First-principles data

| crystal | space group | system | method | remark | volume per atom [Å³/atom] | experimental value |
|---|---|---|---|---|---|---|
| hexagonal Zn2SbTe | P-6m2, hexagonal | - | r2SCAN | - | 23.1 | - |
| trigonal MgYAlPb2 | P3m1, trigonal | - | PBEsol | - | 26.7 | - |
| monoclinic aluminium tantalate | C2/c, monoclinic | - | r2SCAN | doubtful | 9.6 | AlTaO4 (C2/m): volume 11.73 Å³/atom (diffraction) |
| orthorhombic Co2WSi2 | Fmmm, orthorhombic | - | HSE06 | - | 12.0 | - |
| Hg2Cd3S4Se | R3m | - | HSE06 | - | 26.4 | - |
| tetragonal Cu3Ag | I4/mmm, tetragonal | - | MACE-MPA-0 (machine-learned potential) | - | 13.6 | - |
| Nb2TiSiC4 | P3m1 | +2.4% uniaxial strain along [11-20] | r²SCAN+SOC | - | 13.0 | - |
| rhombohedral KNa2Au3SbP | R3m, rhombohedral | +0.8% equibiaxial strain in (0001) | PBEsol | - | 24.5 | - |
| trigonal LaRuBiO6 | P312, trigonal | - | PBEsol | - | 14.5 | - |
| orthorhombic ordered W0.5Mo0.5S2 | Amm2, orthorhombic | - | optB88-vdW | - | 18.5 | - |
| tetragonal LiAlSiSe4 | I-4, tetragonal | - | PBEsol | - | 23.5 | - |
| tetragonal SrMgSb | I4/mmm, tetragonal | - | SOGGA | - | 28.6 | - |